DFT results

At the DFT-LDA level, a neutral sulfur vacancy (V_{S}) (site 1 of 8) in NbWMo2S8 (space group P1) (24-atom simulation cell) shows a density of states within about 0.4 eV of the Fermi energy of 0.311 states/eV per atom.

According to GGA-PBEsol, the (110) surface of HfPd2 (space group I4/mmm) (12.1 Å film) has a work function of 4.30 eV.

According to rev-vdW-DF2, alpha-germanium monoselenide (space group Pnma) has an a-axis lattice constant of 10.98 Å, a b of 3.885 Å, a unit-cell edge length c of 4.389 Å, a density of 5.380 g/cm³, a mean nearest-neighbour distance of 2.589 Å and an avg. interlayer spacing of 5.490 Å. In experiments on it, a = 10.833, b = 3.836, c = 4.395 Å (orthorhombic alpha-GeSe, single crystal, 250.7 K, Pnma setting, single-crystal XRD, on the paper's own axes) and the density is 5.6 g/cm³.

According to vdW-DF2, the (001) surface of Cr (space group Im-3m) (12.7 Å film) (remark: doubtful: it includes the strain energy of another functional's geometry) has a surface formation energy of 2.37 J/m^2. Measurements on Cr (Im-3m) find a mean surface energy of 2.3 J/m² (at the melting point).

At the HSE06@PBE level, an ultrathin sheet of AgGaBr4 (space group C2/m) (1L) shows a theoretical bandgap energy of 2.62 eV.

At the GGA-PBEsol level, the (11-20) surface of PtSb2 (space group P-3m1) (7.9 Å film) shows a density of states within about 0.2 eV of the Fermi energy of 0.637 states/eV per atom.

According to GGA-PBEsol, tantalum on the tungsten site (Ta_{W}) in WMoS4 (space group P-6m2) (1 out of 4) (remark: doubtful: it includes the strain energy of another functional's geometry) has a substitution energy of -0.55 eV.

At the rev-vdW-DF2 level, chlorine on the selenium site (Cl_{Se}) (site 3 of 10) in Hf2Sn2PtSe10 (space group P3m1) (10% Cl doping) (remark: doubtful) shows a unit-cell edge length c of 29.92 Å.

According to vdW-DF-cx, the (010) facet of sodium selenate (Na2SeO4) (space group Fddd) (12.9 Å thick) (remark: doubtful: it includes the strain energy of another functional's geometry) has a surface formation energy of 0.58 J/m^2.

At the HSE06@PBE level, the (11-20) facet of InAlSb2 (space group R3m) (9.0 Å thick) shows an electron affinity (EA) of 3.73 eV.

According to GGA-PBE, a neutral cobalt vacancy (V_{Co}) (site 1 of 3) in CoNiAl2 (space group Imm2) (24-atom simulation cell, with respect to the elemental phases) has a formation energy E_f of 0.75 eV.

At the GGA-PBEsol level, the (100) facet of θ-aluminium oxide (17.4 Å thick) shows an ionization energy of 6.89 eV.

At the GGA-PBEsol level, the (001) facet of rutile-type molybdenum dioxide (6.7 Å thick) shows a surface formation energy of 1.75 J/m^2.

At the SCAN level, arsenic on the selenium site (As_{Se}) (next to 2 Nb and 1 W) in a sheet of NbWS2Se2 (doped with 25% arsenic, biaxially strained in-plane by +1.6%) shows a density of states within about 0.4 eV of the Fermi energy of 0.430 states/eV per atom.

According to r2SCAN meta-GGA, neutral interstitial tin (Sn_{i}) in SiSn (space group P3m1) (supercell of 36 atoms, under silicon-rich conditions) (remark: doubtful: it includes the strain energy of another functional's geometry) has a formation energy E_f of 2.47 eV.

At the TPSS level, the (11-20) surface of NaSnP (space group P63mc) (9.8 Å film) shows an electron affinity (EA) of 3.47 eV.

At the PET-MAD-S 1.6 (machine-learned potential) level, the (11-20) facet of ZrMoN2 (space group P-6m2) (4.5 Å thick) shows a surface formation energy of 1.85 J/m^2.

At the RPBE level, the (010) facet of monoclinic hafnium dioxide (7.7 Å thick) shows an ionization energy of 3.38 eV.

According to GGA-PBE, the (11-20) facet of In5PAs4 (space group R3m) (8.7 Å thick) has a mean nearest-neighbour distance of 2.629 Å, a film thickness t from the outermost nuclear positions of 7.161 Å and a shortest interatomic distance d_min of 2.547 Å.

At the GGA-PBEsol level, Fe6PtNi (space group P4/mmm) shows a density of states within about 0.4 eV of the Fermi energy of 1.026 states/eV per atom, a near-E_F spin polarization of -46.80 % and a maximum site-projected spin moment of 2.692 μ_B.

According to GGA-PBE, the (10-10) facet of HfZrC2 (space group R-3m) (4.7 Å thick) has a work function of 3.86 eV.

At the GGA-PBE level, Ta3CN2 (space group Cm) shows a density of states within about 0.4 eV of the Fermi energy of 0.406 states/eV per atom.

According to optB88-vdW, tin on the hafnium site (Sn_{Hf}) in HfPt2Se3Te3 (space group P3m1) (1 out of 4) (remark: doubtful: the average over energy may be far from the value at the Fermi level itself, and can even change the other way) has a density of states within about 0.4 eV of the Fermi energy of 0.267 states/eV per atom.

According to GGA-PBEsol, Zn4Hf3ZrO12 (space group R3) has a density of 7.820 g/cm³, a mean nearest-neighbour distance of 2.005 Å, an a-axis lattice constant of 5.272 Å, a unit-cell edge length c of 28.59 Å, an average nearest-neighbor distance around Zr (CN = 6) of 2.100 Å and an average nearest-neighbor distance around Hf (CN = 6) of 2.079 Å.

At the optB88-vdW level, an ultrathin sheet of SnSiS2Se2 (space group Pm) (1L) shows a theoretical bandgap energy of 0.16 eV.

According to GGA-PBEsol, silver on the palladium site (Ag_{Pd}) in HfPdAl (space group F-43m) (6.25% Ag doping) has an a-axis lattice constant of 6.143 Å, a mean distance between the dopant and its 8 nearest neighbours of 2.693 Å and a change in average atomic volume of 0.251 %.

At the GGA-PBE level, the (001) facet of CoNiGeSi (space group P21) (13.8 Å thick) shows a surface formation energy of 0.95 J/m^2.

At the GGA-PBE level, the (010) facet of W3Ge2Si4 (space group C2/m) (9.2 Å thick) shows a work function of 4.41 eV.

At the RPBE level, the (001) facet of manganese(II) selenide (MnSe) (space group Fm-3m) (13.1 Å thick) (remark: not the ground state) shows a magnetic moment of 2.24 Bohr magnetons per atom.

At the HSE06@PBE level, the (100) surface of Ba2CdAs2 (space group Cmc21) (4.6 Å film) shows a theoretical bandgap energy of 1.55 eV.

According to LAK, Sc3InN4 (space group Pm-3m) has a cell volume per atom of 12.0 Å3/atom.

At the r2SCAN meta-GGA level, scandium on the zirconium site (Sc_{Zr}) in ZrNb2CN2 (space group C2/m) (1 out of 5) shows an a-axis lattice constant of 5.518 Å, a b of 9.498 Å, a unit-cell edge length c of 3.189 Å, a mean distance between the dopant and its 6 nearest neighbours of 2.251 Å and a change in average atomic volume of -0.596 %.